{"formula": "W3Ir intermetallic", "sg": "Pm-3n", "xc": "LAK", "volume [Å³ per atom]": 15.7}
{"formula": "MoAl4 intermetallic", "sg": "I4/m", "xc": "PET-OMat-S (machine-learned potential)", "volume [Å³ per atom]": 15.4}
{"formula": "Cd2HgS2Se", "sg": "Cmc2_1", "xc": "DFT-PBEsol", "volume [Å³ per atom]": 26.1}
{"formula": "CsK2At3", "sg": "P-3m1", "xc": "hybrid DFT (HSE06)", "volume [Å³ per atom]": 53.7}
{"formula": "Fe2Co3Ga intermetallic", "sg": "C2/m", "xc": "MACE-MPA-0 (machine-learned potential)", "volume [Å³ per atom]": 11.8}
{"formula": "PdAuCuSn2 intermetallic", "sg": "P3m1", "xc": "MACE-MPA-0 (machine-learned potential)", "volume [Å³ per atom]": 19.4}
{"formula": "In2Al intermetallic", "sg": "C2/c", "xc": "PET-MAD-S 1.6 (machine-learned potential)", "remark": "doubtful", "volume [Å³ per atom]": 23.0}
{"formula": "C2Hf4N3Ti", "sg": "Immm", "xc": "DFT (r2SCAN)", "volume [Å³ per atom]": 11.6}
{"formula": "MoNi2", "sg": "I4/mmm", "xc": "DFT (r2SCAN)", "volume [Å³ per atom]": 12.1}
{"formula": "ilmenite-type calcium tin oxide", "xc": "SevenNet-0 (machine-learned potential)", "volume [Å³ per atom]": 13.9, "observed": "volume 13.29 Å³/atom (diffraction)"}
{"formula": "P2Te3", "sg": "C2/m", "xc": "r2SCAN+D3(BJ)", "volume [Å³ per atom]": 25.8}
{"formula": "Zr4RhGa", "sg": "I422", "xc": "PET-OMat-S (machine-learned potential)", "volume [Å³ per atom]": 20.0}
{"formula": "As2O8SrZr", "sg": "C2/m", "xc": "MACE-MPA-0 (machine-learned potential)", "volume [Å³ per atom]": 15.9}
{"formula": "MgPb2Sn2S5 (magnesium lead tin sulfide)", "sg": "R3m", "xc": "hybrid DFT (HSE06)", "volume [Å³ per atom]": 24.0}
{"formula": "La5In3 intermetallic", "sg": "I4/mcm", "xc": "PET-OMat-S (machine-learned potential)", "volume [Å³ per atom]": 32.4}
{"formula": "HfAg intermetallic", "sg": "P4/nmm", "xc": "DFT-PBEsol", "volume [Å³ per atom]": 18.8}
{"formula": "C2NOZr4", "sg": "Cmmm", "xc": "hybrid DFT (HSE06)", "volume [Å³ per atom]": 12.4}
{"formula": "Ba3Al2Ge4 (barium aluminum germanide)", "sg": "C2/m", "xc": "PET-MAD-S 1.6+D3(BJ) (machine-learned potential)", "volume [Å³ per atom]": 26.5}
{"formula": "Cu2HgS2Se2Si", "sg": "P1", "xc": "PET-OMat-S (machine-learned potential)", "volume [Å³ per atom]": 21.3}
{"formula": "IrPt2S6 (iridium platinum sulfide)", "sg": "C2/m", "xc": "rVV10", "volume [Å³ per atom]": 19.9}
{"formula": "Cu4Zr2TeS5", "sg": "Cm", "xc": "PET-OMAD-S (machine-learned potential)", "volume [Å³ per atom]": 19.3}
{"formula": "YZnFeO6 (yttrium zinc iron oxide)", "sg": "P312", "xc": "DFT (r2SCAN)", "volume [Å³ per atom]": 11.5}
{"formula": "CdSnTe2", "sg": "P4/mmm", "xc": "DFT-PBEsol", "volume [Å³ per atom]": 28.9}
{"formula": "Br5ClLiRbSn", "sg": "P1", "xc": "AM05", "volume [Å³ per atom]": 35.8}